Simulation summary

γ-ZrH, at p = 12 GPa; DFT (r2SCAN); density of states within about 0.2 eV of the Fermi level: 0.439 states/eV per atom; mean Fermi velocity: 4.269 10⁵ m/s
zinc-blende ZnSe (F-43m); MACE-MPA-0 (machine-learned potential) (remark: without LO-TO splitting); top optical phonon: 191 cm⁻¹ [measured: highest zone-centre phonon 205 cm⁻¹ (zinc blende, powder, 300 K, Raman scattering)]
Zr2LaNaO6 (P4/mmm), at p = 12 GPa; revPBE+U; elastic constant C33: 382.7 GPa; elastic constant C44: 48.53 GPa
RuHfSi4 (Amm2), at p = 4 GPa; DFT (PBE); lattice constant a: 3.628 Å; lattice constant b: 3.631 Å; lattice constant c: 13.17 Å; density: 7.502 g/cm³; mean distance to the nearest neighbour: 2.505 Å; mean distance from the Ru site to its 10 nearest neighbours: 2.591 Å
Co3PtGeSi3 (Pm), biaxially strained by +2.4% in the (001) plane, cell otherwise fixed; DFT (PBEsol) (remark: doubtful: it includes the strain energy of another functional's geometry); energy relative to the unstrained cell: 37.66 meV/atom
Zn2PdPt (Pmmm), -1% (001) biaxial strain; WC; density of states at the Fermi level: 0.195 states/eV per atom; mean Fermi velocity: 11.43 10⁵ m/s; energy relative to the unstrained cell: 2.767 meV/atom; mean in-plane stress, positive in tension: -3.067 GPa
Pb4SSe3 (Pmm2); DFT (LDA) (remark: doubtful: it includes the strain energy of another functional's geometry); energy of formation: -0.53 eV per atom
Ga4Te2SeS (P3m1), +2.4% (0001) biaxial strain; PET-MAD-S 1.6+D3(BJ) (machine-learned potential); lowest optical phonon at the zone centre (negative if imaginary): 21.38 cm⁻¹
L12 NiFe3, -1% [001] uniaxial strain; EAM (force field); volume: 10.5 Å³ per atom
GeC7 (P-43m); PBE+D3(BJ); energy of formation: 0.68 eV per atom
CsBr (Pm-3m), lattice fixed to that of TlBr; B3LYP; theoretical smallest direct gap: 5.950 eV [measured: unstrained CsBr (CsCl type, Pm-3m): band gap 7.3 eV (mostly low-temperature values)]
Au3Co (Pm-3m); DFT (r2SCAN) (remark: not the ground state); density of states within about 0.2 eV of the Fermi level: 0.378 states/eV per atom; mean Fermi velocity: 7.560 10⁵ m/s; spin polarisation near the Fermi level: -15.90 %; largest spin moment on one atom: 2.005 μB
Sb2SeTe2 (C2/m); r²SCAN+D3(BJ) (remark: doubtful: it includes the strain energy of another functional's geometry); energy of formation: -0.12 eV per atom
ScMg4Na (F-43m); DFT (PBEsol); density of states within about 0.2 eV of the Fermi level: 0.869 states/eV per atom
NiInCu (I4mm), at 3 GPa; DFT (r2SCAN); lattice constant a: 3.113 Å; lattice constant c: 8.531 Å; density: 9.522 g/cm³; mean distance to the nearest neighbour: 2.562 Å; mean distance from the In site to its 12 nearest neighbours: 2.761 Å
InKP2S7 (C2); DFT (PBEsol) (remark: doubtful); shortest distance from K to its first shell of neighbours: 3.327 Å
GeSi3C3Sn (P3m1); GFN1-xTB (tight binding); volume: 14.3 Å³ per atom
Al6N3PAs2 (Cm), -1.5% [001] uniaxial strain; DFT (PBEsol); lattice constant a: 13.25 Å; lattice constant b: 3.514 Å; lattice constant c: 8.095 Å; density: 3.513 g/cm³; mean distance to the nearest neighbour: 2.032 Å; shortest distance from N to its first shell of neighbours: 1.883 Å
CoPdSi2 (P21), +2.4% uniaxial strain along [100]; DFT (r2SCAN); volume: 12.3 Å³ per atom
LuF3 (P-3m1), -3.6% uniaxial strain along [0001]; PBE+D3 (remark: doubtful); lowest optical phonon at the zone centre (negative if imaginary): 48.81 cm⁻¹
NbTaNa2O6 (R3); PBE0@PBE; theoretical smallest direct gap: 6.964 eV
Ni4Mn4Co4Cu3Fe (I4mm), at p = 5 GPa; DFT (PBE); lattice constant a: 5.718 Å; lattice constant c: 11.01 Å; density: 8.642 g/cm³; mean distance to the nearest neighbour: 2.426 Å; shortest distance from Co to its first shell of neighbours: 2.401 Å; longest distance from Co to its first shell of neighbours: 2.904 Å
Nb2TiHfC2N2 (P3m1), +2% [11-20] uniaxial strain; AM05; density of states within about 0.2 eV of the Fermi level: 0.218 states/eV per atom; energy relative to the unstrained cell: 6.095 meV/atom; uniaxial stress, positive in tension: 9.150 GPa
NiAs-type CrSb, spin-restricted; DFT (PBEsol); volume: 18.0 Å³ per atom [measured: CrSb (P63/mmc): volume 19.88 Å³/atom (diffraction)]
Mg2EuSb2 (P-3m1), lattice fixed to that of CaMg2Sb2; WC; largest spin moment on one atom: 6.812 μB
orthorhombic TiLiPO5; DFT (LDA); volume: 10.3 Å³ per atom [measured: volume 10.67 Å³/atom (diffraction)]
ZnCu2SiO4 (P-3m1); MACE-MPA-0 (machine-learned potential) (remark: without LO-TO splitting); top optical phonon: 665 cm⁻¹
KTiHf2O6 (Fm-3m); DFT (r2SCAN); theoretical band gap: 0.00 eV
zinc-blende GaSb (F-43m); DFT (r2SCAN); volume: 28.8 Å³ per atom
MgZn4O5 (R3m); DFT (PBEsol); mean electron mass: 0.17 electron masses
Li2HfMoO4 (P-6m2); SevenNet-l3i5 (machine-learned potential); elastic constant C44: 13.39 GPa
InCuAgPd (P3m1); DFT (PBEsol); lattice constant a: 2.977 Å; lattice constant c: 8.442 Å; density: 10.06 g/cm³; mean distance to the nearest neighbour: 2.682 Å